First-principles data

ordered In₀.₅Ga₀.₅P₀.₆₂₅As₀.₃₇₅ in Cm / DFT (PBE) (remark: doubtful: the gap is so narrow that the bands may be inverted) / me*: 0.03 m_0
CaLa₂NbO₆ in P2₁/c / DFT (PBEsol) / calculated band-gap energy: 0.0 eV
Ag₃TaSb₂O₉ in P3̄m1, in the unit cell of Na₃TaSb₂O₉ / DFT-LDA / calculated band-gap energy: 1.3 eV
LaIr₃GeSi in P6/mmm / PW91 (remark: doubtful: it includes the strain energy of another functional's geometry) / ΔE vs. P6̄m2 order: -11.52 meV atom⁻¹
ordered Mn₂Ga₀.₅Al₀.₅B₂ in C2/m / DFT (PBE) / unit-cell parameter a: 5.791 Å / b-axis lattice constant: 5.687 Å / c-axis lattice parameter: 5.785 Å / crystallographic density Dx: 6.476 g/cc / mean distance to the closest neighbouring atom: 2.009 Å / conventional unit-cell parameter β: 104.5 deg
Zr₂Al₃C₄ in P6₃/mmc, +2% isotropic strain within the (112̄0) plane / SevenNet-l3i5 (machine-learned potential) / mean atomic volume: 12 Å³ per atom
alpha-PbO in P4/nmm, +1.5% biaxial strain in the (001) plane / rev-vdW-DF2 (remark: doubtful) / harmonic average of the effective mass of holes over crystal directions: 2.671 m_0
Mg₂MnB₆ in C2/m / DFT (PBE) / mean atomic volume: 9 Å³ per atom
ScZnAuC₂ in P4̄m2 / DFT (PBE) / density of electronic states g(E) within roughly 0.2 eV on either side of the Fermi level: 0.654 states/eV per atom
ordered Mg₀.₅Zn₀.₅O in P4/mmm, -2.4% strain applied along the [110] axis / DFT (PBE) / calculated minimum vertical band gap: 2.624 eV [observed: Mg0.5Zn0.5O (alloy, P63mc): band gap 4.5 eV (film)]
ordered K₁.₅Na₀.₅TeO₃ in P3̄, -2.4% isotropic strain within the (0001) plane / DFT (PBEsol) / harmonic average of the effective mass of holes over crystal directions: 2.042 m_0 / total energy per atom referenced to zero strain: 6.051 meV atom⁻¹ / mean in-plane stress σ∥ (positive = tensile): -2.200 GPa
ordered Zr₀.₂₅Ti₀.₇₅N in Pm3̄m, +2% strain applied along the [001] axis / RPBE / calculated band-gap energy: 0.0 eV
Nb₄C₃Si in P6₃/mmc, -1% strain applied along the [0001] axis / r2SCAN meta-GGA / unit-cell parameter a: 3.202 Å / c-axis lattice parameter: 22.55 Å / crystallographic density Dx: 7.227 g/cc / mean distance to the closest neighbouring atom: 2.269 Å / shortest bond length from C to its first coordination sphere: 2.191 Å / distance from carbon to the furthest atom in its first coordination sphere: 2.264 Å
MoSe₂, two-dimensional crystal, uniaxial strain εyy = -1.2%, y in-plane and ⊥ shortest lattice vector / rSCAN / calculated minimum vertical band gap: 1.554 eV
B2 ZrRu, at a pressure of 4 GPa / DFT (PBEsol) / density of electronic states g(E) within roughly 0.2 eV on either side of the Fermi level: 0.296 states/eV per atom / Tm: 2495 K [observed: ZrRu (CsCl type, Pm-3m) at ambient pressure: melting point 2100 °C]
Li₂TlIn in F4̄3m / MS2 / density of electronic states g(E) within roughly 0.2 eV on either side of the Fermi level: 0.236 states/eV per atom / mean Fermi speed: 7.668 10⁵ m/s